Li2PrZnSb2 in P3m1 / r2SCAN+rVV10 / energy of formation: -0.76 eV/atom
molybdenum manganese boride (MoMn4B5) in Cmcm / DFT-r2SCAN / energy of formation: -0.44 eV/atom
calcium copper oxide (CaCu6O8) in Pm-3 / DFT-r2SCAN / energy of formation: -0.99 eV/atom
lanthanum tin telluride (La2SnTe3) in P4_2/nmc / r2SCAN+rVV10 / energy of formation: -1.53 eV/atom
SrY2BeO5 in P-1 / DFT-r2SCAN / energy of formation: -3.42 eV/atom
lithium gold sulfide (LiAuS) in Cmcm / HSE06+D3 / energy of formation: -0.71 eV/atom
Sr-Co-Pd compound SrCoPd4 in Cmmm / DFT-r2SCAN / energy of formation: -0.31 eV/atom
strontium aluminate (SrAl2O4) in Ama2 / DFT-r2SCAN / energy of formation: -3.31 eV/atom; vs measured: SrAl2O4 (P21): formation enthalpy = -2325 kJ/mol (298 K, Barin's thermochemical tables)
lithium manganese rhenium oxide (Li2MnReO6) in R3 / DFT-r2SCAN / energy of formation: -1.99 eV/atom
NaO6RuSrTi in I-4 / r2SCAN+rVV10 / energy of formation: -2.47 eV/atom
HLa3O5Sb in R3m / DFT-r2SCAN / energy of formation: -2.93 eV/atom
SiH3F3·H2O in P2_1 / r2SCAN+D3 / energy of formation: -1.47 eV/atom
LuPt2BeSi in P4/nmm / DFT-r2SCAN / energy of formation: -0.99 eV/atom
Li4TiS4 in Fmm2, no spin / r2SCAN+rVV10 / energy of formation: -1.48 eV/atom
Na-Hf-Ir-Sn compound NaHfIrSn in F-43m / DFT-r2SCAN / energy of formation: -0.48 eV/atom
LiMnO(AsO4) in P-1 / r2SCAN+U / energy of formation: -1.79 eV/atom
O10PPbV3 in Pna2_1 / r2SCAN+U / energy of formation: -2.32 eV/atom
cesium thallium aluminum fluoride (Cs2Tl2Al3F13) in P4mm / DFT-r2SCAN / energy of formation: -3.33 eV/atom
lutetium cobalt boride (LuCo4B) in P6/mmm / DFT-r2SCAN / energy of formation: -0.23 eV/atom
zirconium iridium bismuth antimonide (Zr3Ir3BiSb2) in P3m1 / r2SCAN+D4 / energy of formation: -1.00 eV/atom
Li2ZnGeSe4 in Pc / DFT-r2SCAN / energy of formation: -0.91 eV/atom
TaNCl2 in Imm2 / DFT-PBE / energy of formation: -0.83 eV/atom
Ca-Au compound CaAu3 in Pm-3m / DFT-PBE / energy of formation: -0.50 eV/atom
antimony tribromide (SbBr3) in R-3, spin-restricted / r2SCAN+rVV10 / energy of formation: -0.65 eV/atom; vs measured: SbBr3 (orthorhombic): formation enthalpy = -259.4 kJ/mol (298 K)